Task: estimate the HSE result for NaGaO2 (space group I-42d).
Answer: calculated band gap 4.53 eV

Q: What does HSE06+D3(BJ) give for SnS2 (space group R-3m) (+4.5% axial strain along [1-100] at fixed cross-section)?
A: The calculated band gap is 1.87 eV.
Experiment gives unstrained SnS2 (P-3m1) a band gap of 2.2 eV (298 K, direct).

Q: What does HSE give for Ge2F2IBr (space group Cc)?
A: The calculated band gap is 3.36 eV.

Q: What does PBE0 give for Ga4BAs5 (space group R3m)?
A: The calculated band gap is 1.30 eV.

Q: What does HSE give for TiPtZn (space group Cmcm) (keeping the HfPtZn lattice)?
A: The calculated band gap is 0.00 eV.

Q: What does r²SCAN give for cubic perovskite SrFeO3 (+3% (110) biaxial strain)?
A: The calculated band gap is 0.00 eV.
In the lab, SrFeO3 (Pm-3m) shows a band gap of 0.0 eV (film, ellipsometry).

Q: What does r²SCAN give for MoPt5 (space group Cmmm) (keeping the FePt5 lattice)?
A: The calculated band gap is 0.00 eV.

Q: What does vdW-DF3-opt1 give for MgAg2Cu (space group I4/mmm) (+2.4% (110) biaxial strain)?
A: The calculated band gap is 0.00 eV.

Q: What does HSE give for LuZnNO (space group P4/mmm)?
A: The calculated band gap is 1.24 eV.

Task: estimate the HSE result for NaLi2LaBi2 (space group P-3m1) (keeping the NaLi2LaSb2 lattice).
Answer: calculated band gap 0.40 eV

Task: estimate the HSE result for CdIn4P4S (space group R3m).
Answer: calculated band gap 1.27 eV

Task: estimate the HSE06+D3 result for LiO2Cl (space group Cmcm) (under 2 GPa).
Answer: calculated band gap 4.53 eV

Q: What does r²SCAN give for Ba2SrIn (space group P4mm)?
A: The calculated band gap is 0.00 eV.

Q: What does r²SCAN give for CdGePAs (space group I212121)?
A: The calculated band gap is 0.65 eV.

Q: What does HISS give for BaAl2Te4 (space group P4/nbm)?
A: The calculated band gap is 2.65 eV.

Q: What does HSE06+D3(BJ) give for Lu2PbI2 (space group R-3m)?
A: The calculated band gap is 0.31 eV.